{"compound": "RbCuThTe₃", "space_group": "#63", "method": "r2SCAN+rVV10", "volume [Å³/atom]": 34.3}
{"compound": "orthorhombic Ca₂Ge", "method": "r2SCAN+rVV10", "volume [Å³/atom]": 27.4, "experiment": "Ca2Ge (P63mc): volume = 31.39 Å³/atom (diffraction)"}
{"compound": "RhSbSe", "space_group": "#198", "method": "hybrid DFT (HSE06)", "volume [Å³/atom]": 19.7}
{"compound": "Ca₃PdN", "space_group": "#221", "method": "r2SCAN+rVV10", "volume [Å³/atom]": 21.5}
{"compound": "TlHP₂O₇", "space_group": "#14", "method": "r2SCAN+rVV10", "volume [Å³/atom]": 13.3, "experiment": "volume = 12.65 Å³/atom (295 K, diffraction)"}
{"compound": "Ag₁₆Be₇Ge₈VS₃₂", "space_group": "#5", "method": "r2SCANh", "volume [Å³/atom]": 20.0}
{"compound": "La2AlGe2", "space_group": "Immm", "method": "DFT (r2SCAN)", "volume [Å³/atom]": 24.6}
{"compound": "Sr₁₁LaFe₆Mo₆O₃₆", "space_group": "#1", "method": "r2SCAN+U", "volume [Å³/atom]": 12.4}
{"compound": "Ti₇RuS₂₄", "space_group": "#1", "method": "r2SCAN+rVV10", "volume [Å³/atom]": 18.8}
{"compound": "CaMnGe₂O₆", "space_group": "#15", "method": "r2SCAN+U", "volume [Å³/atom]": 12.4}
{"compound": "Cu(SCN)₂", "space_group": "#2", "method": "r2SCAN+rVV10", "volume [Å³/atom]": 16.7, "experiment": "volume = 17.25 Å³/atom (300 K, diffraction)"}
{"compound": "FeIn₃", "space_group": "#136", "method": "DFT-LDA", "volume [Å³/atom]": 19.7}
{"compound": "Sr₁₄Sn₃As₁₂", "space_group": "#146", "method": "DFT (r2SCAN)", "volume [Å³/atom]": 29.8}
{"compound": "La₃Bi₃O₁₁", "space_group": "#201", "method": "hybrid DFT (HSE06)", "volume [Å³/atom]": 14.9}
{"compound": "antiperovskite Sc₃PbB", "method": "r2SCAN+rVV10", "volume [Å³/atom]": 20.2, "experiment": "volume = 19.75 Å³/atom (diffraction)"}
{"compound": "Ca₁₀AlTi₈TaSi₁₀O₅₀", "space_group": "#2", "method": "r2SCAN+U", "volume [Å³/atom]": 11.5}
{"compound": "Sr6Y2Al4O15", "space_group": "C2", "method": "DFT (r2SCAN)", "volume [Å³/atom]": 14.4}
{"compound": "Pd₅SnSi", "space_group": "#123", "method": "DFT (r2SCAN)", "volume [Å³/atom]": 15.7}
{"compound": "Pd₅BiAs", "space_group": "#148", "system": "spin-restricted", "method": "DFT (r2SCAN)", "volume [Å³/atom]": 17.4}
{"compound": "AgZnGaTe3", "space_group": "I-42d", "method": "hybrid DFT (HSE06)", "volume [Å³/atom]": 30.2}
{"compound": "Sc₃MgIn", "space_group": "#63", "method": "DFT (r2SCAN)", "volume [Å³/atom]": 23.1}
{"compound": "PdAs₂", "space_group": "#205", "method": "r2SCAN+rVV10", "volume [Å³/atom]": 18.1, "experiment": "volume = 17.81 Å³/atom (diffraction)"}
{"compound": "SrS3", "space_group": "Pc", "method": "DFT (r2SCAN)", "volume [Å³/atom]": 25.2}
{"compound": "NaCuHfSe₃", "space_group": "#62", "method": "DFT (r2SCAN)", "volume [Å³/atom]": 22.3, "experiment": "volume = 22.00 Å³/atom (diffraction)"}
{"compound": "Ti₄CoN₂", "space_group": "#63", "method": "DFT (r2SCAN)", "volume [Å³/atom]": 11.7}
{"compound": "Rb₁₆Fe₁₅PdF₄₈", "space_group": "#69", "method": "r2SCAN+U", "volume [Å³/atom]": 14.7}
{"compound": "Zr₆C₅H", "space_group": "#12", "system": "spin-restricted", "method": "DFT (r2SCAN)", "volume [Å³/atom]": 13.1}
{"compound": "Th2HgPb5", "space_group": "Pbam", "method": "DFT (r2SCAN)", "volume [Å³/atom]": 28.6}
{"compound": "SrBiGaTiO₆", "space_group": "#146", "method": "r2SCAN+U", "volume [Å³/atom]": 12.2}
{"compound": "Li₆Be₃(BO₃)₄", "space_group": "#2", "method": "DFT (r2SCAN)", "volume [Å³/atom]": 8.5, "experiment": "volume = 8.62 Å³/atom (293 K, diffraction)"}
{"compound": "TiNbOs", "space_group": "#63", "method": "DFT (r2SCAN)", "volume [Å³/atom]": 15.8}
{"compound": "CdGaAsS", "space_group": "#160", "method": "hybrid DFT (HSE06)", "volume [Å³/atom]": 24.1}